B3 beryllium telluride, at 1.5 GPa by DFT-PBEsol (remark: without LO-TO splitting) → highest zone-center phonon 487 cm⁻¹; vs experiment: BeTe (F-43m): highest zone-centre phonon 461 cm⁻¹ (film, Raman scattering)
hcp Mg in P63/mmc by DFT-PBEsol (remark: without LO-TO splitting) → highest zone-center phonon 256 cm⁻¹; vs experiment: highest zone-centre phonon 7.23 THz (hcp, 290 K, Γ3+ mode, from force-constant fit to measured phonon data)
Ca3NGe in Pm-3m by PET-OMAD-S (machine-learned potential) (remark: without LO-TO splitting) → highest zone-center phonon 345 cm⁻¹
hexagonal lanthanum sesquioxide, at 2 GPa by PET-OMAD-S (machine-learned potential) (remark: doubtful: it relaxed to a cell whose proportions differ from the given one's by over 8%; without LO-TO splitting) → highest zone-center phonon 354 cm⁻¹; vs experiment: La2O3 (P-3m1) at ambient pressure: highest zone-centre phonon 408 cm⁻¹ (single crystal, Raman spectroscopy)
HfNi2Si2 in I4/mmm by DFT-PBEsol (remark: without LO-TO splitting) → highest zone-center phonon 520 cm⁻¹
PbAs2O6 in P-31m, on the lattice of PbSb2O6 by PET-OMAD-S (machine-learned potential) (remark: without LO-TO splitting) → highest zone-center phonon 640 cm⁻¹
TaNbAg2 in P4/mmm by PET-OMAD-S (machine-learned potential) (remark: without LO-TO splitting) → highest zone-center phonon 200 cm⁻¹
Ruddlesden-Popper dibarium stannate by DFT-PBEsol (remark: without LO-TO splitting) → highest zone-center phonon 605 cm⁻¹
RuNbN2 in P-6m2 by DFT (r2SCAN) (remark: without LO-TO splitting) → highest zone-center phonon 539 cm⁻¹
CsCl-type LiAg by DFT-PBE (remark: without LO-TO splitting) → highest zone-center phonon 309 cm⁻¹
MgBe2N2 in P-3m1, at 1.5 GPa by DFT-PBEsol (remark: without LO-TO splitting) → highest zone-center phonon 800 cm⁻¹
Ga3AlP4 in P-4m2 by DFT-PBEsol (remark: without LO-TO splitting) → highest zone-center phonon 452 cm⁻¹
VZn3 in Pm-3m by DFT-PBEsol (remark: without LO-TO splitting) → highest zone-center phonon 277 cm⁻¹
lithium fluoride by DFT-PBE (remark: without LO-TO splitting) → highest zone-center phonon 270 cm⁻¹; vs experiment: highest zone-centre phonon 305.2 cm⁻¹
ScYAl2N4 in R3m by PET-MAD-S 1.6 (machine-learned potential) (remark: without LO-TO splitting) → highest zone-center phonon 734 cm⁻¹
α-dilithium oxide by DFT-PBEsol (remark: without LO-TO splitting) → highest zone-center phonon 539 cm⁻¹; vs experiment: highest zone-centre phonon 520 cm⁻¹ (antifluorite, powder, Raman spectroscopy)
BGa2AlN4 in P-42m by DFT-PBEsol (remark: without LO-TO splitting) → highest zone-center phonon 752 cm⁻¹
W3Re2 in R-3m by DFT (r2SCAN) (remark: without LO-TO splitting) → highest zone-center phonon 185 cm⁻¹
KCuTe in P4/nmm by DFT-PBEsol (remark: without LO-TO splitting) → highest zone-center phonon 153 cm⁻¹
wurtzite boron nitride, +2% biaxial strain in the (10-10) plane by PET-OMat-S (machine-learned potential) (remark: without LO-TO splitting) → highest zone-center phonon 1085 cm⁻¹; vs experiment: unstrained BN (hexagonal, AA' stacking, P63/mmc): highest zone-centre phonon 1367 cm⁻¹ (infrared spectroscopy)
zinc-blende AlAs in F-43m, -2% uniaxial strain along [111] by DFT-PBEsol (remark: without LO-TO splitting) → highest zone-center phonon 361 cm⁻¹; vs experiment: unstrained AlAs (zinc blende, F-43m): highest zone-centre phonon 363 cm⁻¹ (Raman)
Li2PdGa in F-43m by PET-OMAD-S (machine-learned potential) (remark: without LO-TO splitting) → highest zone-center phonon 419 cm⁻¹
SrMg2Sb2 in P-3m1, -1% biaxial strain in the (0001) plane by DFT-PBEsol (remark: without LO-TO splitting) → highest zone-center phonon 241 cm⁻¹
TiTaB2 in P4/mmm by MACE-MPA-0 (machine-learned potential) (remark: without LO-TO splitting) → highest zone-center phonon 566 cm⁻¹